Calculated properties

Pd-Hg-Cu compound PdHgCu3 [C2/c] by DFT (PBEsol) (remark: without LO-TO splitting) -> highest-frequency Γ mode without LO–TO splitting 225 cm⁻¹
stannic sulfide (SnS2) [P21/c] by rVV10 (remark: without LO-TO splitting) -> highest-frequency Γ mode without LO–TO splitting 361 cm⁻¹; vs measured: SnS2 (P-3m1): highest zone-centre phonon = 339 cm⁻¹ (single crystal, room-temperature far-infrared reflectivity)